Task: estimate the PBEsol result for GeSi5 in I-4m2, No. 119.
Answer: computed E_gap 0.43 eV

Task: estimate the r²SCAN result for CuPt-ordered GaInAs2 (remark: doubtful: the gap is so narrow that the bands may be crossed or inverted).
Answer: computed E_gap 0.13 eV
In the lab, Ga0.5In0.5As (alloy, F-43m) shows a band gap of 0.72 eV (polycrystal, 300 K, direct, n = 5e16 to 2.5e18 cm-3, photoconductivity).

Task: estimate the HSE06 result for MoNbO5 in Amm2, No. 38.
Answer: computed E_gap 0.00 eV

Q: What does GW (G0W0@PBE) give for NaKO in F-43m?
A: The computed E_gap is 3.07 eV.

Q: What does HSE06 give for YScO3 in P3m1, No. 156?
A: The computed E_gap is 5.23 eV.
Experiment gives YScO3 (phase not stated) a band gap of 5.8 eV (film, co-sputtered on Ge).

Q: What does mBJ give for Zn3SeTe2 in I-4m2, No. 119 (+2.4% uniaxial deformation along [001])?
A: The computed E_gap is 2.27 eV.

Task: estimate the GW (G0W0@PBE) result for RbAsF6 in R-3, No. 148.
Answer: computed E_gap 10.13 eV

Task: estimate the HSE06@PBE result for In3Ga3Se5Te in Cm.
Answer: computed E_gap 1.04 eV

Task: estimate the PBE result for ScGa3O6 in Cm.
Answer: computed E_gap 2.85 eV

Task: estimate the PBE+D3(BJ) result for Ga4CdZnO8 in F-43m, No. 216 (-1.5% biaxial strain parallel to (001)).
Answer: computed E_gap 2.14 eV

Task: estimate the HSE06@PBE result for Zn2SSe in P3m1, No. 156 (-1.5% biaxial strain parallel to (0001)).
Answer: computed E_gap 2.40 eV

Task: estimate the HSE06@PBE result for Sr2ZrSnO6 in I4/m (-0.8% uniaxial strain along [001]).
Answer: computed E_gap 6.10 eV

Q: What does optB88-vdW give for W3Ti in Ama2, No. 40?
A: The computed E_gap is 0.00 eV.

Q: What does PBE0@PBE give for h-BN ([1-100], [11-20] shear strain component = +2.25%)?
A: The computed E_gap is 5.51 eV.
Experimentally, unstrained BN (hexagonal, P63/mmc) has a band gap of 6.4 eV (approximate).

Task: estimate the PBE result for AlIn3P2As2 in Pmm2, No. 25 (+1.5% biaxial strain parallel to (001)).
Answer: computed E_gap 0.34 eV

Q: What does PBE give for TaScSbP in P-6m2, No. 187 (+1.2% uniaxial deformation along [1-100])?
A: The computed E_gap is 0.00 eV.

Task: estimate the revTPSS result for HfCl3 in P6_3/mcm, No. 193 (1.5 GPa).
Answer: computed E_gap 0.00 eV

Task: estimate the LDA result for GaIn7Te4Se4 in Pm, No. 6 (-1% uniaxial deformation along [100]) (remark: doubtful: the gap is so narrow that the bands may be crossed or inverted).
Answer: computed E_gap 0.09 eV

Task: estimate the HSE06@PBE result for HfZr2SnO8 in Amm2.
Answer: computed E_gap 4.57 eV

Task: estimate the HSEsol result for SnSiGe2 in P-4m2, No. 115 (remark: doubtful: the step to a band edge, which was taken from another method's bands, may not hold here).
Answer: computed E_gap 0.55 eV

Task: estimate the PBEsol result for Cu2InGaO4 in P-3m1 (+3% shear strain between [11-20] and [1-100]).
Answer: computed E_gap 0.45 eV

Task: estimate the GW (G0W0@PBE) result for MgGeN2 in P3m1, No. 156.
Answer: computed E_gap 1.30 eV
Measurements on MgGeN2 (Pna21) find a band gap of 4.28 eV (film, optical transmittance).

Task: estimate the RPBE result for NbLaBa2O6 in C2/m, No. 12 (+1% biaxial strain parallel to (001)).
Answer: computed E_gap 3.14 eV

Task: estimate the PBEsol result for α-PbCsBr3.
Answer: computed E_gap 1.45 eV